Simulation summary

PBE+D3(BJ) run on MgSO in R3, No. 146 finished: mean atomic volume = 13.3 Å^3/atom
r2SCAN run on MoN (molybdenum nitride) in F-43m, No. 216 finished: mean atomic volume = 12.4 Å^3/atom; vs observed: MoN (P63mc): volume = 10.01 Å³/atom (diffraction)
r2SCAN run on ordered HgS0.25Se0.75 in P3m1, No. 156, +1.2% biaxial strain in the (0001) plane finished: mean atomic volume = 29.2 Å^3/atom
PBEsol run on HgZnSSe in P3m1 finished: mean atomic volume = 23.9 Å^3/atom